We ran r²SCAN on ordered In₀.₄Al₀.₆Sb (space group I4̄m2, #119) and found that its theoretical density is 4.820 g/cc, its average distance from each atom to its closest neighbor is 2.715 Å, its a-axis lattice constant is 4.480 Å, its lattice parameter c is 31.56 Å and its mean distance d_avg of the 4 nearest atoms from the Sb site is 2.741 Å.
When CrRh₄ (space group I4/m, #87) (+1% axial strain in the [100] direction) is calculated with r2SCAN+rVV10, the magnetic moment is 0.34 μB/atom.
We ran HSE06 on RbClF₂ (space group R3̄m, #166) (constrained to the CsClF₂ lattice) and found that its calculated E_g is 5.38 eV.
We ran HSE06+D3 on trigonal elemental selenium (space group P3₁21, #152) (under biaxial strain of -2.25% in the (101̄0) plane) and found that its lowest optical-branch frequency at the BZ center (negative for an imaginary mode) is 88.66 1/cm.
We ran r²SCAN on SnGe3Te4 (space group P3m1) (remark: doubtful: it includes the strain energy of another functional's geometry) and found that its E_form is -0.03 eV atom⁻¹.
We ran B3PW91 on Ga₃Al₂P₃As₂ (space group Imm2, #44) and found that its calculated E_g (direct) is 2.506 eV.
We ran GAM on titanium orthosilicate (space group P6₃mc, #186) (remark: doubtful) and found that its hole effective mass (harmonic mean over directions) is 1.919 m_e.
We ran HSE06 on Mg2Zn2SeTe3 (space group P-4m2) (+0.75% shear strain between [100] and [001]) and found that its calculated E_g (direct) is 2.524 eV, its strain energy E_s is 0.116 meV per atom and its tangential stress is 0.167 GPa.
We ran PBEsol on CdAl2S4 (space group P-42m) (on the lattice of MgAl2S4) and found that its calculated E_g is 2.50 eV. In experiments on unstrained CdAl2S4 (I-4), the band gap is 3.82 eV (single crystal, 295 K, transmittance and reflectance).
When potassium monosilicide (space group P3m1, #156) is calculated with r2SCAN+D3(BJ), the V/N is 33.4 Å³/atom. As measured, KSi (P-43n) has a volume of 31.40 Å³/atom (293 K, diffraction).
We ran HSE06 on BaSr3Cd2Sb4 (space group Cm) and found that its theoretical density is 5.216 g/cc, its average distance from each atom to its closest neighbor is 3.083 Å, its a-axis lattice constant is 17.80 Å, its length of lattice vector b is 4.795 Å, its lattice parameter c is 8.296 Å and its β angle of the conventional unit cell is 90.45 degrees.
When VCo3Zn2 (space group P4/mmm) is calculated with LDA, the DOS near E_F (about ±0.2 eV) is 0.649 states/eV per atom.
We ran r²SCAN on Cu2ZnSnS4 (space group I-42m) and found that its V/N is 19.8 Å³/atom. When Cu2ZnSnS4 (I-4) is measured, the volume is 20.02 Å³/atom (293 K, diffraction).
When ZrHf2NbN4 (space group P4/mmm) is calculated with r²SCAN, the E_form is -1.71 eV atom⁻¹.
We ran PBEsol on Ge₂N₂O (space group Cmc2₁, #36) and found that its shear modulus (VRH average) is 60.06 GPa, its aggregate Young's modulus Y (VRH) is 143.7 GPa, its ν_H is 0.196, its longitudinal sound velocity v_l (polycrystalline) is 5.921 km s⁻¹ and its polycrystalline shear wave velocity is 3.640 km s⁻¹.
We ran HSE06 on GaAl3Sb3As (space group Pmm2) and found that its V/N is 27.6 Å³/atom.